Simulation summary

compound	space group	system	method	remark	result	measured
Ir4PdPt3	I4/mmm	-	r2SCAN	without LO-TO splitting	ω$_{max}$(Γ) 222 1/cm	-
La1 O9 Sc5	Cm	uniaxial [010] strain of -2.4%	PBEsol	-	elastic strain energy 4.790 meV per atom; tension-positive uniaxial stress -5.529 GPa	-
Zn4SSe2Te	P3m1	-	mBJ	-	CBM effective mass 0.22 m_0	-
CsRbInGaO4	I-4	-	r2SCAN+D4	-	volume per atom 19 Å³ per atom	-
Au1 C1 Mo2	R3m	-	r2SCAN+SOC	-	enthalpy of formation 0.0 eV atom⁻¹	-
Al2 B1 N3	Cc	-2% equibiaxial strain in (100)	PBEsol	-	volume per atom 8 Å³ per atom	-
Mg3 Se2 Te3 Zn2	Imm2	-	TASK	-	CBM effective mass 0.27 m_0	-
As1 Cd4 Cl2 Sb1	I-4	-	r2SCAN	without LO-TO splitting	ω$_{max}$(Γ) 231 1/cm	-
Hf1 Ir1 Nb1 Ta1	F-43m	-	rSCAN	-	volume per atom 17 Å³ per atom	-
Sc3MgO	Pm-3m	-	r2SCAN	-	theoretical density 3.237 g/cm^3; average nearest-neighbor distance 2.425 Å; a 4.479 Å; average of the 12 shortest interatomic distances from the Mg site 3.167 Å	-
Ag1 In1 O8 Te2	C2/m	-1.5% equibiaxial strain in (001)	HSE06	-	a 8.946 Å; cell length b 5.814 Å; unit-cell edge length c 7.910 Å; theoretical density 4.901 g/cm^3; average nearest-neighbor distance 1.866 Å; shortest Te–X distance (X in the first shell) 1.786 Å	-
hexagonal-diamond Ge	P63/mmc	+2.4% biaxial strain in the (0001) plane, other dimensions held	HSE06	-	calculated bandgap energy 0.0 eV	-
As2 O2 Pt1	R-3m	at 3 GPa	r2SCAN+rVV10	without LO-TO splitting	ω$_{max}$(Γ) 603 1/cm	-
As2 C2 Ti3 Zr1	P3m1	-	PBEsol+SOC	doubtful: it includes the strain energy of another functional's geometry	enthalpy of formation -1.0 eV atom⁻¹	-
Al2 Ga1 N5 Sc2	I-4m2	-	PET-OMAD-S+D3(BJ) (machine-learned potential)	-	wavenumber of the lowest-lying optical phonon at the Brillouin zone centre (negative if imaginary) 90.64 1/cm	-
Pd1 Ti1 Zr1	P4/nmm	-	r2SCAN	-	DOS within ~0.2 eV of E$_F$ 0.796 states/eV per atom; direction-averaged Drude plasma frequency 4.052 eV; intraband plasma frequency ω$_p$ (E ∥ ab) 4.338 eV; ω$_p$ ∥ c 3.408 eV; product of resistivity and electron mean free path, averaged over directions 12.77 10⁻¹⁶ Ω m²; resistivity–mean free path product in the basal plane 11.71 10⁻¹⁶ Ω m²	-
laitakarite (Bi4Se3)	R-3m	+2% biaxial strain in the (0001) plane	SevenNet-0+D3(BJ) (machine-learned potential)	-	elastic strain energy 2.535 meV per atom; mean in-plane normal stress in the tension-positive convention 0.694 GPa	-
Ba1 O3 Sb1	R-3	-2.25% (11-20) biaxial strain, out-of-plane dimension fixed	rev-vdW-DF2	-	calculated E$_g$^dir 1.938 eV	unstrained Ba1 O3 Sb1 (breathing-distorted cubic perovskite, Fm-3m): smallest direct gap 2.54 eV (powder, 300 K, diffuse reflectance spectroscopy)
zincblende aluminum phosphide	-	[110]–[001] shear strain: +3%	r2SCAN	without LO-TO splitting	ω$_{max}$(Γ) 444 1/cm	unstrained AlP (zincblende, F-43m): zone-centre TO phonon 439.4 cm⁻¹ (single crystal)
Ge1 La2 Mg1 O6	R-3	uniaxial [11-20] strain of +1%	HSE06	doubtful: the cells may differ in a second way, such as a distortion that only some of them made, so their differences needn't come from the stated change	calculated E$_g$^dir 5.614 eV; elastic strain energy 0.681 meV per atom	-
hafnium oxide	P4$_2$/nmc	-	BEEF-vdW	-	volume per atom 11 Å³ per atom	HfO2 (P21/c): volume 11.53 Å³/atom (diffraction)
Ti2Cr	Cmcm	-0.5% biaxial strain in the (001) plane	PBEsol	-	DOS within ~0.2 eV of E$_F$ 1.366 states/eV per atom; elastic strain energy 0.249 meV per atom; mean in-plane normal stress in the tension-positive convention -0.944 GPa	-
Au1 Hf1 Pt2	I4/mmm	-1% equibiaxial strain in (001)	r2SCAN	-	volume per atom 17 Å³ per atom	-
B1 Ga3 P4	R3m	+2% [0001] uniaxial strain, lateral dimensions fixed	GFN1-xTB (tight binding)	-	elastic strain energy 4.180 meV per atom; tension-positive uniaxial stress 3.289 GPa	-
Ag1 Cs1 K1 Sb1	P2$_1$/m	-3.6% equibiaxial strain in (001)	r2SCAN+D3(BJ)+SOC	-	elastic strain energy 5.814 meV per atom; mean in-plane normal stress in the tension-positive convention -0.673 GPa	-
Ag1 Li1 Te1	P-6m2	-	LDA	-	volume per atom 24 Å³ per atom	-
Al1 Ge1 Mn2	I4mm	uniaxial [110] strain of +1%	HSEsol	-	mean magnitude of the group velocity on the Fermi surface 3.736 10⁵ m/s; elastic strain energy 1.240 meV per atom; tension-positive uniaxial stress 3.126 GPa	-
calcium trisulfide	Aea2	-	PBEsol	-	volume per atom 21 Å³ per atom	-
Te1 Ti3	Pm-3m	-	PBEsol+DMFT	-	largest screened d-shell local moment in the paramagnetic phase 0.312 μB; max. instantaneous d moment 1.675 μB; quasiparticle mass enhancement 1/Z 1.345	-
Hf2Se4Br3Cl	P1	-	r2SCAN+D3(BJ)	-	enthalpy of formation -1.4 eV atom⁻¹	-
Cd3 Hg2 Se5	R3m	-0.5% equibiaxial strain in (10-10)	CAM-B3LYP+SOC	-	calculated bandgap energy 2.7 eV	-
Ag3 Nb1 Se4	P-43m	-	AM05	-	calculated E$_g$^dir 1.764 eV	-